Computed values

NiAg2Zn3 in P4/mmm, #123; DFT-r2SCAN (remark: doubtful); ħω_p (directional average): 7.794 eV; Drude ħω_p (ab-plane component): 7.871 eV
In3Sb2 in P-3m1, #164; DFT-r2SCAN; lattice parameter along the a axis: 4.923 Å; c lattice constant: 7.394 Å; density: 6.290 g/cm3; average nearest-neighbor distance ⟨dNN⟩: 3.054 Å
LaIn2O4I in P4/mmm; AM05; lowest zone-centre optic mode frequency (negative when imaginary): -66.34 cm^-1
MgPd3Co2 in P-3m1; DFT-PBEsol; lowest zone-centre optic mode frequency (negative when imaginary): 66.38 cm^-1
K2TiBr4Cl2 in I4/mmm, #139; DFT-PBEsol; calculated lowest direct band-gap energy E_dir: 1.388 eV
Li2IrIn in F-43m, #216; AM05; D(E) averaged from about 0.2 eV below to about 0.2 eV above EF: 0.309 states/eV per atom; mean Fermi velocity ⟨vF⟩: 8.064 10⁵ m/s
Ge3Si2C in I-4m2, #119; GFN1-xTB (tight binding); Debye temperature ΘD from the average sound velocity: 390.2 K
SiO2 (silicon dioxide) in P6322, #182; r2SCAN+D4; average volume per atom: 15.5 Å3/atom; vs experiment: SiO2 (P3221): volume = 12.56 Å³/atom (diffraction)
PdZnSb2 in P-3m1, #164; DFT-r2SCAN; ρ(300 K): 20.8 uOhm cm
Al3P2As in I-4m2, #119, ε_biax = +2% in the (001) plane; GFN1-xTB (tight binding); strain energy per atom: 4.822 meV per atom; average of the two in-plane principal stresses (tension taken as positive): 1.746 GPa
NaAgGa2Te4 in I-4, #82; SCAN; electron effective mass: 0.11 m_e
ScInSb2Se6 in R3m, #160; r2SCAN+rVV10; density: 5.583 g/cm3; average nearest-neighbor distance ⟨dNN⟩: 2.748 Å; lattice parameter along the a axis: 3.964 Å; c lattice constant: 57.51 Å; avg. 1NN shell distance (Se site): 2.828 Å